Calculated properties

Formula	Symmetry	System	Method	Remark	Result	experiment
Ba₂HgSbBi	Cmc2₁, No. 36	substitutional sulfur impurity at the antimony site (SSb), 1 out of 6	PBEsol+D3	doubtful: it includes the strain energy of another functional's geometry	energy of substitution -1.52 eV	-
ScGe₃	Cmcm, No. 63	(0 0 1) surface, d_slab = 9.5 Å	r2SCAN meta-GGA	-	E_vac − EF 4.33 eV	-
In₄GaP₂As₃	C2, No. 5	substitutional mercury impurity at the indium site (HgIn) (next to 3 As and 1 P), 1 out of 12	r2SCAN meta-GGA	-	energy of substitution 1.67 eV	-
enargite-type Cu₃SbS₄	-	substitutional zinc impurity at the copper site (ZnCu) (site 1 of 2), 1 out of 12	r2SCAN meta-GGA	-	cell parameter a 7.600 angstrom; unit cell dimension b 6.565 angstrom; cell length c 6.291 angstrom; mean dopant–neighbour distance over the 4 closest atoms 2.344 angstrom; change in cell volume per atom 1.366 %	-
AgAlSnSe₄	Imma, No. 74	neutral vacancy on the tin sublattice (VSn), supercell size: 28 atoms, reference: pure elements	DFT-LDA	doubtful: it includes the strain energy of another functional's geometry	E_f 3.95 eV	-
MgBi₂O₆	P4₂/mnm, No. 136	(0 0 1) surface, d_slab = 4.9 Å	LAK	-	theoretical direct band gap 1.464 eV	bulk MgBi2O6 (trirutile, P42/mnm): band gap 1.66 eV (powder, UV-Vis diffuse reflectance)
Y₈SiBi₃Te₄	R3̄m, No. 166	neutral vacancy on the tellurium sublattice (VTe) (site 2 of 2), 32 atoms per supercell	WC	-	N(E) within ~0.4 eV of EF 0.408 states/eV per atom	-
Mn₂PdNiSb₂	R3m, No. 160	+2% in-plane biaxial strain, (0001)-oriented (pseudocubic {111})	DFT (PBEsol)	-	cell parameter a 4.294 angstrom; cell length c 20.43 angstrom	-
WC-type NbN	P6̄m2, No. 187	substitutional tin impurity at the niobium site (SnNb), 1 out of 18	HSE06 hybrid DFT	-	energy of substitution 5.84 eV	-
Ti₅Ru₄Al	P4/mmm, No. 123	(1 1 0) surface, d_slab = 8.7 Å	HISS	-	N(E) within ~0.2 eV of EF 0.515 states/eV per atom	-
Au14ZnIn	P4/mmm	neutral In interstitial, 32-atom cell, from the pure elements	r2SCAN+SOC	doubtful: it includes the strain energy of another functional's geometry	E_f 2.13 eV	-
FeIr2	C2/m	(001) surface, 12.1 Å film	HSE12s	not the ground state	N(E) within ~0.2 eV of EF 0.580 states/eV per atom; spin polarisation near the Fermi level -5.35 %; maximum spin magnetic moment on a single atom 3.811 Bohr magnetons	-
CaLaZnIn	F-43m	Pb substituting for In, 1 in 8	HSE06 hybrid DFT	-	energy of substitution -0.16 eV	-
Y₂ScTe₂	P4/mbm, No. 127	(1 0 0) surface, d_slab = 12.0 Å	BEEF-vdW	-	N(E) within ~0.2 eV of EF 1.121 states/eV per atom	-
Mg₃Pd₁₂Al	P4/mmm, No. 123	neutral vacancy on the palladium sublattice (VPd) (site 5 of 5), 32 atoms per supercell	r2SCAN meta-GGA	-	N(E) within ~0.4 eV of EF 0.730 states/eV per atom	-
Cu₈Te₃SeS₄	P1, No. 1	-	HSE06 hybrid DFT	doubtful: it includes the strain energy of another functional's geometry	energy of mixing ΔE_mix (reference states: Cu₂TeS and Cu₂SeS, both in space group Cmc21) 2.269 meV atom⁻¹	-
BaAg₂SnS₂Se₂	C2, No. 5	substitutional iodine impurity at the selenium site (ISe), 1 out of 8	HSE06 hybrid DFT	-	theoretical largest energy gap near the Fermi level 0.661 eV; theoretical HOMO-LUMO energy gap ΔEHL 0.000 eV	-
Mg2RuCoSb2	C2/c	Cu substituting for Co, 1 in 4	r2SCAN meta-GGA	-	cell parameter a 8.584 angstrom; unit cell dimension b 12.45 angstrom; cell length c 6.029 angstrom; mean dopant–neighbour distance over the 12 closest atoms 2.826 angstrom; change in cell volume per atom 1.165 %	-
Nb2O2F3	C2/c	-	r2SCAN+rVV10	-	N(E) within ~0.4 eV of EF 0.379 states/eV per atom	-
MgYNi₂Si₂	P3̄m1, No. 164	(101̄0) surface, d_slab = 17.4 Å	vdW-DF-cx	-	E_vac − EF 4.45 eV	-
TiNbGe	I4/mmm, No. 139	substitutional tungsten impurity at the niobium site (WNb), 1 out of 10	r2SCAN+SOC	doubtful: it includes the strain energy of another functional's geometry	energy of substitution 0.57 eV	-
CrP	P6̄m2, No. 187	substitutional sulfur impurity at the phosphorus site (SP), 12.5% S doping	vdW-DF-cx	-	N(E) within ~0.4 eV of EF 0.582 states/eV per atom	-
SnAsSe₃	P6₃mc, No. 186	-	r2SCAN+D3(BJ)	-	theoretical bandgap energy 0.00 eV	-
Cr3Si-type Mo₃Si	-	substitutional rhodium impurity at the silicon site (RhSi), 1 out of 8	BEEF-vdW	-	N(E) within ~0.4 eV of EF 0.544 states/eV per atom	-